tetragonal Rb2BeO2 (No. 139), with the lattice vectors of K2BeO2 / hybrid DFT (HSE06) / calculated direct gap Eg,dir: 4.454 eV
triclinic InPOS3 (No. 1), with the lattice vectors of GaPOS3 / hybrid DFT (HSE06) / calculated bandgap: 3.6 eV
orthorhombic Au3Cu5 (No. 65), biaxially strained by -1.2% in the (001) plane / DFT (r2SCAN) / V/N: 14 A^3/atom
tetragonal B5N4Sb (No. 82) / GFN1-xTB (tight binding) / shear sound speed (polycrystalline): 5.802 km s⁻¹ / elastic-constant Debye temperature TD: 960.7 K
tetragonal Na2ZnSiSe4 (No. 121) / r2SCAN+D3(BJ) / directionally averaged hole effective mass (harmonic mean): 0.885 m_0
hexagonal BaCdOTe (No. 186) / DFT (PBEsol) / arithmetic mean of the Voigt and Reuss shear moduli: 18.99 GPa / polycrystalline Young's modulus (Hill): 49.75 GPa / elastic constant C11: 79.64 GPa / elastic constant C12: 43.46 GPa / elastic constant C13: 26.63 GPa
Pd2GaAl2 (C2/m) / hybrid DFT (HSE06) / calculated bandgap: 0.0 eV
Sr4CdHgAs4 (Cm) / DFT (r2SCAN) / average electron effective mass: 0.11 m_0
cubic HfPtNiZn (No. 216), under biaxial strain of +2% in the (111) plane, other dimensions fixed / DFT (r2SCAN) (remark: without LO-TO splitting) / ω_max(Γ): 163 cm^-1
CsRb3Co2O4 (Amm2) / DFT (r2SCAN) / directionally averaged hole effective mass (harmonic mean): 1.185 m_0 / highest spin moment of any atom: 2.324 μ_B
cubic LiCdIrH6 (No. 216) / N12 / bulk modulus B: 66 GPa
CaZn3O4 (R-3m) / rigid-ion Morse (force field) (remark: without LO-TO splitting) / ω_max(Γ): 691 cm^-1
trigonal Mg2Pd3Sb (No. 164) / PET-OMat-S (machine-learned potential) / arithmetic mean of the Voigt and Reuss shear moduli: 29.72 GPa / polycrystalline Young's modulus (Hill): 81.24 GPa / elastic constant C11: 158.7 GPa / elastic constant C12: 74.69 GPa / elastic constant C13: 69.49 GPa / elastic constant C33: 168.2 GPa
BaCaMgAu2 (I-4m2) / DFT (r2SCAN) / ρλ along the c-axis: 20.10 10⁻¹⁶ Ω m²
monoclinic Na2LiNb3O6 (No. 8) / DFT (PBEsol) / static k value: 14
trigonal HfSnS2Te2 (No. 156) / TM / near-Fermi-level density of states (DOS, window half-width ≈ 0.2 eV): 0.519 states/eV per atom
WC-type NbN (No. 187), +1.2% [11-20]/[0001] shear strain / LAK / calculated bandgap: 0.0 eV; vs expt.: unstrained NbN (Fm-3m): band gap = 0 eV (a metal, no gap)
IrAg5 (Cmmm) / PET-OMat-S (machine-learned potential) / arithmetic mean of the Voigt and Reuss shear moduli: 30.63 GPa / polycrystalline Young's modulus (Hill): 84.26 GPa / ν_VRH: 0.375 / polycrystalline P-wave velocity: 3.601 km s⁻¹ / shear sound speed (polycrystalline): 1.608 km s⁻¹ / elastic-constant Debye temperature TD: 209.7 K
monoclinic ordered NbSe0.75S1.25 (No. 8) / BEEF-vdW / heat of formation: -1.0 eV/atom
rhombohedral Pb3Ge2S2Se3 (No. 160) / hybrid DFT (HSE06) / heat of formation: -0.4 eV/atom
rhombohedral Hf2MoAl3 (No. 166) / PET-OMat-S (machine-learned potential) / V/N: 18 A^3/atom
cubic perovskite KTaO3, +5.4% [001]/[110] shear strain / BLYP / calculated direct gap Eg,dir: 2.465 eV; vs expt.: unstrained KTaO3 (Pm-3m): smallest direct gap = 4.15 eV (295 K, spectroscopic ellipsometry)
tetragonal LaCr2Si2C (No. 123), ε_[001] = -0.5%, uniaxial / rMS-RPBEl / V/N: 14 A^3/atom
tetragonal YZn2Ge (No. 123), biaxially strained by +1.6% in the (001) plane / AM05 / near-Fermi-level density of states (DOS, window half-width ≈ 0.2 eV): 0.291 states/eV per atom / average band velocity magnitude at EF: 8.898 10⁵ m/s / energy relative to the unstrained structure: 5.439 meV atom⁻¹ / average in-plane stress (σxx + σyy)/2 (tensile > 0): 2.905 GPa
orthorhombic ordered Ga0.625Al0.375Sb0.5As0.5 (No. 38), ε_[100] = -3%, uniaxial / DFT (r2SCAN) / lowest zone-centre optic mode frequency (negative when imaginary): 50.88 cm^-1
rhombohedral La4Sc (No. 166), external pressure of 1.5 GPa / DFT (PBEsol) / lowest zone-centre optic mode frequency (negative when imaginary): 28.63 cm^-1
MgGa2S2Te2 (C2) / MACE-MPA-0 (machine-learned potential) / heat of formation: -0.7 eV/atom
tetragonal ordered Hf0.5Zr0.5Zn (No. 123) / PBEsol+SOC / calculated bandgap: 0.0 eV
Li2AuAs (P63/mmc) / DFT (LDA) / near-Fermi-level density of states (DOS, window half-width ≈ 0.2 eV): 0.070 states/eV per atom
tetragonal Hf4CoAg (No. 123) / DFT (PBEsol) / bulk modulus B: 134 GPa
Ag2CrO2 (P-3m1) / DFT (r2SCAN) / V/N: 13 A^3/atom
monoclinic TaMnCrS6 (No. 8) / optB86b-vdW / magnetization M: 0.7 μ_B/atom